Computed values

We ran SevenNet-0 (machine-learned potential) on tetragonal cesium beryllium arsenide CsBe4As3 (No. 123) and found that its volume is 19.2 Å3/atom. We ran DFT-r2SCAN on hexagonal Sc-Ga-Al compound Sc6GaAl (No. 187) and found that its volume is 21.4 Å3/atom. We ran DFT-HSE06 on trigonal RaSb2O6 (No. 162) (-1.5% biaxial strain in the (0001) plane) and found that its volume is 16.1 Å3/atom. When trigonal Rb2SnPbAsBi (No. 156) (P3m1 order with 50% unlike pairs) is calculated with DFT-PBEsol, the volume is 37.1 Å3/atom. When PO2 (I41/amd) is calculated with PET-OMAD-S (machine-learned potential), the volume is 10.0 Å3/atom. When tetragonal Ti-Nb-Cd compound TiNb2Cd (No. 131) is calculated with DFT-PBEsol, the volume is 17.7 Å3/atom. When trigonal NbW3S7Se (No. 156) (at 2 GPa) is calculated with GFN1-xTB (tight binding), the volume is 16.5 Å3/atom. We ran SevenNet-l3i5 (machine-learned potential) on orthorhombic La-Ni-In compound LaNi2In (No. 38) and found that its volume is 19.4 Å3/atom. We ran DFT-r2SCAN on tetragonal Sc-Pt-Cd compound ScPt2Cd (No. 123) and found that its volume is 17.4 Å3/atom. We ran vdW-DF2 on Al6N5As (R3) and found that its volume is 12.7 Å3/atom. We ran DFT-r2SCAN on monoclinic Ru-Cu-Al compound Ru2CuAl6 (No. 12) (at 2.5 GPa) and found that its volume is 13.6 Å3/atom. When tetragonal Eu-Au-Ag-Sn compound Eu2Au4AgSn3 (No. 115) is calculated with DFT-r2SCAN, the volume is 24.0 Å3/atom. When SrCu2O3 (Pmmn) (at 5 GPa) is calculated with DFT-r2SCAN, the volume is 12.6 Å3/atom. We ran PET-MAD-S 1.6 (machine-learned potential) on trigonal Ti6CO2 (No. 162) and found that its volume is 12.3 Å3/atom. When orthorhombic magnesium tantalum sulfide MgTa2S4 (No. 44) is calculated with SevenNet-0 (machine-learned potential), the volume is 18.5 Å3/atom. We ran DFT-HSE06 on Pb2Cr3As2O2 (I-4m2) (-2% biaxial strain in the (001) plane) (remark: doubtful) and found that its volume is 17.4 Å3/atom. When triclinic C11H24Cl6Al2Te2 (No. 2) is calculated with HSE06+D3, the volume is 13.4 Å3/atom. We ran DFT-PBEsol on Na4CdAs2 (R-3m) (+1.2% biaxial strain in the (0001) plane) and found that its volume is 28.6 Å3/atom. When monoclinic zirconium manganese oxide ZrMnO4 (No. 14) (at 6 GPa) is calculated with PET-OMat-S (machine-learned potential), the volume is 11.0 Å3/atom. We ran DFT-r2SCAN on tetragonal Nb-W-Co compound Nb5W4Co (No. 123) (+1.5% biaxial strain in the (100) plane) (remark: not the ground state; doubtful) and found that its volume is 16.6 Å3/atom. When tetragonal Sr-Pt-Au-Ga compound Sr2PtAuGa12 (No. 139) (+2% biaxial strain in the (100) plane) is calculated with HISS, the volume is 20.1 Å3/atom. We ran PET-OMat-S (machine-learned potential) on tetragonal cesium silver gold chloride Cs2AgAuCl6 (No. 139) (+1.6% uniaxial strain along [001]) and found that its volume is 32.6 Å3/atom. Experiment gives unstrained Cs2AgAuCl6 (I4/mmm) a volume of 29.98 Å³/atom (diffraction). When orthorhombic Pt-Co-Ni compound PtCo4Ni3 (No. 25) (+2% biaxial strain in the (010) plane) is calculated with PET-OMat-S (machine-learned potential), the volume is 11.7 Å3/atom. When monoclinic La-Ag-Pd-Sn compound La4AgPdSn8 (No. 8) is calculated with PET-OMat-S (machine-learned potential), the volume is 27.9 Å3/atom. When La4Cd4SiGe3 (C2) is calculated with DFT-r2SCAN, the volume is 25.7 Å3/atom. When ZnAsP (R3m) is calculated with DFT-r2SCAN, the volume is 17.6 Å3/atom. We ran HSE06+D3(BJ) on monoclinic TaHf2S2Se4 (No. 8) and found that its volume is 21.5 Å3/atom. When tetragonal FePO4 (No. 88) (at 6 GPa) is calculated with DFT-r2SCAN, the volume is 8.9 Å3/atom. When FePO4 (P3121) at ambient pressure is measured, the volume is 13.73 Å³/atom (diffraction). We ran rigid-ion Morse (force field) on monoclinic Al2Ge2O7 (No. 15) and found that its volume is 11.4 Å3/atom. When Al2Ge2O7 (C2/c) is measured, the volume is 11.39 Å³/atom (diffraction). We ran MACE-MPA-0 (machine-learned potential) on monoclinic zirconium hafnium palladium silicide Zr2HfPdSi4 (No. 6) and found that its volume is 16.9 Å3/atom. When rhombohedral bismuth nickel gallium oxide BiNi2GaO6 (No. 146) is calculated with DFT-r2SCAN, the volume is 10.6 Å3/atom. We ran DFT-r2SCAN on KAuTeSe2 (C2/c) and found that its volume is 31.1 Å3/atom.